Within r²SCAN+D3, almandine garnet Fe₃Al₂Si₃O₁₂ (remark: D3 may have made this false) is found to have an a-axis lattice constant of 11.475 Å. Measurements on it find a = 11.525 Å (293 K, diffraction). Within HSE06+D3, cobalt fluoride (P4₂/mnm) (remark: D3 may have made this false) is found to have an a-axis lattice constant of 4.680 Å and a unit-cell parameter c of 3.178 Å. Measurements on it find a = 4.669, c = 3.196 Å (rutile). Fe2B2O5 (P-1) was studied in vdW-DF3-opt2, where its a-axis lattice constant equals 3.097 Å, its b-axis lattice constant equals 6.472 Å, its unit-cell parameter c equals 8.862 Å, its unit-cell parameter α equals 102.63 deg, its β equals 88.04 deg and its angle between the a and b axes equals 94.63 deg. In the lab, it shows a = 3.231, b = 6.157, c = 9.355 Å (single crystal, single-crystal diffraction, on the paper's own axes). tetragonal lead(II,IV) oxide was studied in r²SCANh, where its a-axis lattice constant equals 8.893 Å and its unit-cell parameter c equals 6.588 Å. Measurements on it find a = 8.815, c = 6.563 Å (tetragonal). KYbSiS₄ (P2₁) was studied in rev-vdW-DF2, where its a-axis lattice constant equals 6.407 Å, its b-axis lattice constant equals 6.481 Å, its unit-cell parameter c equals 8.511 Å and its β equals 108.09 deg. Experimentally, it has a = 6.316, b = 6.557, c = 8.571 Å (single crystal, 298 K, single-crystal X-ray diffraction, on the paper's own axes). defect chalcopyrite mercury indium selenide was studied in PBE+D3, where its a-axis lattice constant equals 5.862 Å and its unit-cell parameter c equals 11.586 Å. Experimentally, it has a = 5.764, c = 11.8 Å. Within B3LYP, orthorhombic LuFeO₃ is found to have an a-axis lattice constant of 5.583 Å, a b-axis lattice constant of 7.669 Å and a unit-cell parameter c of 5.253 Å. When it is measured, a = 5.215, b = 5.554, c = 7.564 Å (orthorhombic perovskite, Pbnm setting, powder XRD, on the paper's own axes). Within BLYP, Nd₃Ga₃Ge₂O₁₀S₃ (P-62c) is found to have an a-axis lattice constant of 10.314 Å and a unit-cell parameter c of 7.503 Å. As measured, it has a = 10.016, c = 7.337 Å (hexagonal, single crystal). Within rev-vdW-DF2, γ-CuI (F-43m) is found to have an a-axis lattice constant of 6.034 Å. As measured, CuI (F-43m) has a = 6.04 Å (zincblende (B3), 298 K). LiAlSi₂O₆ (C2/c) was studied in DFT-r2SCAN, where its a-axis lattice constant equals 9.487 Å, its b-axis lattice constant equals 8.386 Å, its unit-cell parameter c equals 5.219 Å and its β equals 110.35 deg. Measurements on it find a = 5.22, b = 8.395, c = 9.099 Å (monoclinic pyroxene (alpha-spodumene), single crystal, 294 K, I2/a setting, single-crystal X-ray diffraction, on the paper's own axes). olivine-type Mg₂GeSe₄ was studied in DFT-PBE, where its a-axis lattice constant equals 13.623 Å, its b-axis lattice constant equals 7.941 Å and its unit-cell parameter c equals 6.386 Å. Ta₅Ge₃ (I4/mcm) was studied in rev-vdW-DF2, where its a-axis lattice constant equals 6.635 Å and its unit-cell parameter c equals 12.025 Å. In experiments on it, a = 6.599, c = 12.01 Å (α). Within DFT-HSE06, zircon-type yttrium arsenate is found to have an a-axis lattice constant of 7.068 Å and a unit-cell parameter c of 6.287 Å. When it is measured, a = 7.046, c = 6.289 Å (single crystal, single-crystal X-ray diffraction). Within vdW-DF2, copper(II) sulfate (Pnma) is found to have an a-axis lattice constant of 8.613 Å, a b-axis lattice constant of 6.858 Å and a unit-cell parameter c of 5.021 Å. As measured, CuSO4 (Pnma) has a = 8.396, b = 6.676, c = 4.827 Å (single crystal, 100 K, single-crystal X-ray diffraction, on the paper's own axes). Within DFT (LDA), Rb(H2SeO3)(HSeO3) (P212121) is found to have an a-axis lattice constant of 5.767 Å, a b-axis lattice constant of 5.973 Å and a unit-cell parameter c of 17.250 Å. Measurements on it find a = 5.899, b = 6.243, c = 17.909 Å (diffraction, on the paper's own axes). Within B3LYP, Ba4B11O20F (Cmc21) is found to have an a-axis lattice constant of 19.036 Å, a b-axis lattice constant of 10.898 Å and a unit-cell parameter c of 8.756 Å. When it is measured, a = 18.811, b = 10.715, c = 8.603 Å (296 K, diffraction, on the paper's own axes). molybdenum borocarbide (Cmcm) was studied in rev-vdW-DF2, where its a-axis lattice constant equals 3.095 Å, its b-axis lattice constant equals 17.459 Å and its unit-cell parameter c equals 3.064 Å. Td-tungsten telluride was studied in optB86b-vdW, where its a-axis lattice constant equals 3.497 Å, its b-axis lattice constant equals 6.284 Å and its unit-cell parameter c equals 14.216 Å. In experiments on WTe2 (Pmn21), a = 3.496, b = 6.282, c = 14.073 Å (orthorhombic Td, earlier experimental lattice parameter, on the paper's own axes). Within DFT-PBE, Cs₂W₃O₉(TeO₃) (P6₃) is found to have an a-axis lattice constant of 7.409 Å and a unit-cell parameter c of 12.920 Å. In the lab, Cs2W3O9(TeO3) (P63) shows a = 7.328, c = 12.408 Å (296 K, diffraction). Within PBE0, γ-Ag2WO4 (Fd-3m) is found to have an a-axis lattice constant of 9.428 Å. Experiment gives Ag2WO4 (Fd-3m) a = 9.35 Å (powder). brannerite-type magnesium metavanadate was studied in PBE+D3, where its a-axis lattice constant equals 9.402 Å, its b-axis lattice constant equals 3.432 Å, its unit-cell parameter c equals 6.838 Å and its β equals 111.57 deg. When it is measured, a = 9.296, b = 3.5, c = 6.741 Å (monoclinic brannerite-type, powder XRD, on the paper's own axes). β-potassium hexafluoroaluminate was studied in revTPSS, where its a-axis lattice constant equals 13.443 Å and its unit-cell parameter c equals 8.664 Å. Within DFT-HSE06, C1b MnPtSn is found to have an a-axis lattice constant of 6.254 Å. Experimentally, it has a = 6.264 Å (diffraction). CaPtO3 (Cmcm) was studied in PBE+D3, where its a-axis lattice constant equals 3.157 Å, its b-axis lattice constant equals 9.875 Å and its unit-cell parameter c equals 7.366 Å. As measured, it has a = 3.126, b = 9.92, c = 7.351 Å (diffraction, on the paper's own axes).